First-principles data

* BN (space group P6̄m2, No. 187): r²SCAN computed smallest direct gap 5.108 eV; vs experiment: BN (hexagonal (layered), P63/mmc): smallest direct gap = 6.42 eV (film, 300 K, photocurrent excitation spectroscopy)